{"compound": "LuTaO4", "space_group": "I41/amd", "method": "SCAN", "formation enthalpy [eV/atom]": -3.40}
{"compound": "Hf2Pd3Au4", "space_group": "C2/m", "system": "+2.4% uniaxial strain along [010]", "method": "GAM", "V/N [A^3/atom]": 17.8}
{"compound": "Ir2CoPtSi2", "space_group": "P3m1", "method": "PBEsol", "calculated VBM–CBM gap [eV]": 0.00}
{"compound": "CrMn2I6", "space_group": "C2/m", "system": "+1% biaxial strain in the (001) plane, other dimensions held", "method": "r2SCAN+rVV10", "mean nearest-neighbour (NN) spacing [Å]": 2.862, "shortest Mn–neighbor distance in the first coordination shell [Å]": 2.899, "maximum first-shell Mn–neighbour separation r_max [Å]": 2.947}
{"compound": "CdCu2I4", "space_group": "I-42m", "method": "PBEsol", "calculated VBM–CBM gap [eV]": 1.26}
{"compound": "Ag3AlB8", "space_group": "P6/mmm", "system": "on the lattice of Mg3AlB8", "method": "r2SCAN", "mean nearest-neighbour (NN) spacing [Å]": 1.992, "mean Ag-site bond distance (CN = 12) [Å]": 2.524}
{"compound": "BiSb3Se6", "space_group": "C2/c", "method": "PBEsol", "DOS near E_F (about ±0.4 eV) [states/eV per atom]": 0.430}
{"compound": "AgSb", "space_group": "Cmcm", "method": "optPBE-vdW", "DOS near E_F (about ±0.2 eV) [states/eV per atom]": 0.489, "mean Fermi velocity ⟨v_F⟩ [10⁵ m/s]": 9.006}
{"compound": "Co3Al2", "space_group": "R-3m", "method": "MACE-MPA-0 (machine-learned potential)", "incompressibility [GPa]": 130}
{"compound": "ScZn3AlO6", "space_group": "R3m", "method": "LDA", "average electron effective mass [m₀]": 0.33}
{"compound": "D019 Fe3Ga", "system": "-1% uniaxial strain along [0001]", "method": "CHGNet 0.3.0 (machine-learned potential)", "V/N [A^3/atom]": 12.1, "experiment": "unstrained Fe3Ga (Pm-3m): volume = 12.67 Å³/atom (diffraction)"}
{"compound": "MgMn2HfO6", "space_group": "R3", "method": "MACE-MPA-0 (machine-learned potential)", "remark": "without LO-TO splitting", "maximum zone-center phonon frequency (no LO-TO splitting) [cm-1]": 595}